Computed values

## KAgTe in P4/nmm, #129
r²SCAN+rVV10 results
V/N: 30 Å³ per atom

## Nb2WHTe6 in Cm, #8
r²SCAN results
V/N: 25 Å³ per atom

## Zr2Si2SbTe in P4mm, #99
r²SCAN results
V/N: 21 Å³ per atom

## (HF)3(NF3) in P1, #1
r²SCAN+D3 results
V/N: 12 Å³ per atom

## Tc4Ru in P-3m1, #164
r²SCAN+rVV10 results
V/N: 14 Å³ per atom

## Sr2O(CO3) in Amm2, #38
r²SCAN results
V/N: 15 Å³ per atom

## YPdIn in P-62m, #189
r²SCAN results
V/N: 22 Å³ per atom

## tetradymite-type Sb2Te2Se
r²SCAN+rVV10 results
V/N: 31 Å³ per atom
lab value: volume 30.32 Å³/atom (302 K, diffraction)

## CaYNi2As2 in P6_3/mmc, #194
r²SCAN results
V/N: 19 Å³ per atom

## La2Zn in Pnma, #62
r²SCAN results
V/N: 29 Å³ per atom

## Sc2TcCo in Fm-3m, #225
r²SCAN results
V/N: 16 Å³ per atom

## Ga3As2SCl in Pmn21
vdW-DF3-opt2 results
V/N: 24 Å³ per atom

## KP2N3F2 in P-6, #174
r²SCAN results
V/N: 15 Å³ per atom

## NaBa2NH2 in P-3m1, #164
r²SCAN+rVV10 results
V/N: 21 Å³ per atom

## CsSc5Te8 in C2/m, #12, spin-unpolarized
r²SCAN+rVV10 results
V/N: 32 Å³ per atom

## Cd2AuAlTe4 in I-42m, #121
r²SCAN+rVV10 results
V/N: 32 Å³ per atom

## NaTl3 in P2/m, #10
r²SCAN results
V/N: 29 Å³ per atom

## PuMgRh2 in Fm-3m, #225
r²SCAN results
V/N: 18 Å³ per atom

## CaAl2H2 in P-3m1, #164
r²SCAN results
V/N: 15 Å³ per atom

## VGeAs in P4/nmm, #129
r²SCAN results
V/N: 15 Å³ per atom

## Zr4CuSi in I422, #97
r²SCAN results
V/N: 19 Å³ per atom

## Ca2Cu2I in P-6m2, #187
GGA-PBE results
V/N: 26 Å³ per atom

## CsRbMoSe4 in Pnma
r²SCAN+rVV10 results
V/N: 34 Å³ per atom

## BiRhSe in P2_13, #198
r²SCAN+rVV10 results
V/N: 21 Å³ per atom